First-principles data

r2SCAN gives SrLiN in P4₂/mmc an electronic contribution to the dielectric constant from r2SCAN of 5.84.
r2SCAN+rVV10 predicts that FeMo₂CsAs₃ in P2₁/m has a crystallographic density Dx of 5.77 g/cm³, an E_hull (compound itself excluded from the hull) of 102 meV/atom, an E_coh of 4.12 eV/atom and an electronic density of states at the Fermi level N(EF) of 0.30 per eV per atom.
HSE06 predicts that Zn₄RbAs₃ in P4/mmm has a calculated band gap of 0.7 eV. Measurements on it find a band gap of 0.58 eV (polycrystal, Arrhenius fit of intrinsic resistivity above 595 K).
HSE06 gives CoLaO₃ in Pm a calculated band gap of 1.8 eV. When CoLaO3 (R-3c) is measured, the band gap is 0.3 eV (at an unstated temperature, by optical conductivity).